[DFT (LDA)] La3SnO (Pm-3m), -1.6% biaxial strain in the (001) plane (remark: without LO-TO splitting): ω_max(Γ) = 407 cm^-1
[MACE-MPA-0 (machine-learned potential)] monoclinic AgAu2CuIn2 (C2) (remark: without LO-TO splitting): ω_max(Γ) = 192 cm^-1
[hybrid DFT (HSE06)] tetragonal IrRu2Si3 (P4/mmm) (remark: without LO-TO splitting): ω_max(Γ) = 453 cm^-1
[SevenNet-l3i5 (machine-learned potential)] monoclinic As2CdCuP2Sr4 (Pm) (remark: without LO-TO splitting): ω_max(Γ) = 342 cm^-1
[DFT (LDA)] orthorhombic Ge3O8Pb (Cmmm) (remark: without LO-TO splitting): ω_max(Γ) = 808 cm^-1
[DFT (PBEsol)] hexagonal BaO (P6_3/mmc), external pressure of 2 GPa (remark: without LO-TO splitting): ω_max(Γ) = 279 cm^-1 [observed: BaO (Fm-3m) at ambient pressure: highest zone-centre phonon = 146 cm⁻¹ (infrared TO mode)]
[DFT (PBEsol)] CsRbScInO4 (P2/m), on the lattice of CsRbTlInO4 (remark: without LO-TO splitting): ω_max(Γ) = 454 cm^-1
[DFT (r2SCAN)] 15R-SZn (R3m), -1.5% axial strain in the [1-100] direction (remark: without LO-TO splitting): ω_max(Γ) = 343 cm^-1 [observed: unstrained SZn (F-43m): highest zone-centre phonon = 276.9 cm⁻¹ (inelastic neutron scattering at room temperature)]
[PET-MAD-S 1.6+D3(BJ) (machine-learned potential)] monoclinic Al2N4ZnZr (Pm) (remark: without LO-TO splitting): ω_max(Γ) = 767 cm^-1
[SevenNet-0 (machine-learned potential)] YSc3Al4Ge4 (Cm) (remark: without LO-TO splitting): ω_max(Γ) = 294 cm^-1
[DFT (r2SCAN)] A15 Mo3Sn (remark: without LO-TO splitting): ω_max(Γ) = 243 cm^-1
[DFT (LDA)] rhombohedral Br2MgSr (R-3m) (remark: without LO-TO splitting): ω_max(Γ) = 194 cm^-1
[DFT (PBEsol)] In2Al5Sb7 (R3m) (remark: without LO-TO splitting): ω_max(Γ) = 321 cm^-1
[hybrid DFT (HSE06)] tetragonal CGe4Sn (I-4m2), external pressure of 2 GPa (remark: without LO-TO splitting): ω_max(Γ) = 528 cm^-1
[DFT (r2SCAN)] rhombohedral ordered InAs0.4Sb0.6 (R3m), (11-20)-plane biaxial strain: +1.5% (remark: without LO-TO splitting): ω_max(Γ) = 203 cm^-1
[hybrid DFT (HSE06)] Ca3Al2As4 (C2/c), +1.2% biaxial strain in the (010) plane (remark: without LO-TO splitting): ω_max(Γ) = 365 cm^-1